Simulation summary

| Formula | Symmetry | System | Method | Remark | Result | measured |
|---|---|---|---|---|---|---|
| CeRh3 | Pm-3m | - | SCAN | - | net spin moment 0.0 Bohr magnetons per atom | - |
| D023 hafnium trialuminide | - | - | revTPSS | - | lattice parameter a 3.969 Å; lattice constant c 17.038 Å | a = 3.988, c = 17.157 Å (diffraction) |
| tetragonal LaOCl | P4/nmm | - | vdW-DF-cx | - | lattice parameter a 4.078 Å; lattice constant c 6.867 Å | a = 4.109, c = 6.865 Å (PbFCl type) |
| KAsSe2 | Cc | - | vdW-DF3-opt2 | - | cell volume per atom 30 A^3/atom | KAsSe2 (P1): volume = 30.79 Å³/atom (diffraction) |
| Pb7Bi4Se13 | C2/m | - | PBEsol | - | formation energy -0.5 eV/atom | - |
| carbon | Fd-3m | - | rev-vdW-DF2 | - | theoretical minimum direct band gap 5.63 eV | smallest direct gap = 7.06 eV (extrapolated to 0 K, by spectroscopic ellipsometry, on type IIa diamond, or 7.14 eV by another analysis of the spectra) |
| yttrium iron garnet | Ia-3d | - | PBE+D3 | - | formation energy -2.2 eV/atom | formation enthalpy = -2.58 eV/atom (cubic garnet, powder, 298 K, oxide melt drop solution calorimetry) |
| CdSc2S4 | Fd-3m | - | r²SCANh | - | theoretical energy gap 2.0 eV | optical gap = 2.3 eV (spinel, optical absorption) |
| LiEuPSe4 | Ama2 | - | HSE06 | - | theoretical minimum direct band gap 1.75 eV | optical gap = 2.0 eV (at an unstated temperature) |
| GdPt | Pnma | - | r2SCAN | - | formation energy -1.3 eV/atom | formation enthalpy = -218.6 kJ/mol (powder, direct synthesis calorimetry) |
| Li3NiCoMnO6 | C2 | - | PBEsol | - | formation energy -1.6 eV/atom | - |
| RhGa3 | P42/mnm | - | MS2 | - | lattice parameter a 6.461 Å; lattice constant c 6.557 Å | a = 6.481, c = 6.527 Å (powder XRD) |
| B2 TmZn | - | - | r2SCAN | - | K_0 73 GPa | bulk modulus = 70.7 GPa (300 K) |
| brucite magnesium dihydroxide | P-3m1 | - | PET-MAD (a learned potential that was trained on r²SCAN), at its own relaxed structure and not DFT's | - | cell volume per atom 8 A^3/atom | volume = 8.20 Å³/atom (diffraction) |
| Ca5(BO3)3F | Cm | - | B3LYP | - | lattice parameter a 8.183 Å; unit-cell parameter b 16.208 Å; lattice constant c 3.566 Å; interaxial angle β 100.78 ° | a = 8.129, b = 16.051, c = 3.539 Å (diffraction structure determination, on the paper's own axes) |
| titanium(III) oxide chloride | Pmmn | - | HSEsol | - | local spin moment on Ti 0.66 Bohr magnetons | - |
| BiO(IO3) | Pca21 | on the r2SCAN+rVV10 structure | evGW0 | - | theoretical minimum direct band gap 4.25 eV | - |
| ilmenite ferrous titanate | R-3 | - | PBEsol | - | isotropic shear modulus 62.4 GPa; polycrystalline Young's modulus E 170 GPa; polycrystalline Poisson's ratio ν 0.360; single-crystal elastic constant C11 329 GPa; single-crystal elastic constant C12 176 GPa; single-crystal elastic constant C13 140 GPa | - |
| MAX-phase Ti2AlN | - | - | HSE06+D3 | - | lattice parameter a 2.919 Å; lattice constant c 13.360 Å | a = 2.989, c = 13.614 Å (H phase, 298 K) |
| TmPt3 | Pm-3m | - | OFR2 | - | lattice parameter a 4.037 Å | a = 4.04 Å (X-ray powder diffraction) |
| gamma-Ag2WO4 | Fd-3m | - | revPBE | - | theoretical minimum direct band gap 1.76 eV | band gap = 3.21 eV (powder, diffuse reflectance) |
| Ti2AlC MAX phase | - | - | rev-vdW-DF2 | - | lattice parameter a 3.056 Å; lattice constant c 13.663 Å | a = 3.04, c = 13.6 Å (MAX phase) |
| B2 ZrCo | Pm-3m | - | RPBE | - | lattice parameter a 3.224 Å | a = 3.194 Å (diffraction) |
| cubic potassium cobalt trifluoride | - | - | PBE | - | static ε_r 9 | static permittivity = 7.04 (capacitance at 100 kHz) |
| CsAg5Te3 | P42/mnm | - | HSE06, corrected for spin-orbit coupling | - | theoretical minimum direct band gap 0.57 eV | - |
| CuAl2-type dimanganese boride | - | - | optB86b-vdW | in its own antiferromagnetic order | net spin moment 0.0 Bohr magnetons per atom | - |
| rock-salt cerium monosulfide | - | - | optB88-vdW | - | K_0 78 GPa | bulk modulus = 82 GPa (powder, isothermal, static compression) |
| cubic perovskite rubidium cobalt trifluoride | - | - | vdW-DF2 | the highest polar mode's | zone-centre transverse optical phonon frequency 339 cm^-1 | - |
| Ba2V2Te2O11 | P21/m | on the r2SCAN structure | r²SCAN with independent particles and HSE06's gap, where absorption reaches 1 per μm | - | theoretical optical gap E_opt 4.79 eV | - |
| BaFe2Se3 | Pnma | - | vdW-DF3-opt2 | - | local spin moment on Fe 2.23 Bohr magnetons | ordered moment = 2.8 μB (orthorhombic Pnma, powder, for Fe, neutron scattering) |
| B32 lithium aluminide | - | - | r²SCAN+rVV10 | - | lattice parameter a 6.335 Å | a = 6.369 Å (300 K) |
| sphalerite zinc telluride | - | - | BLYP | - | K_0 36 GPa | bulk modulus = 50.9 GPa |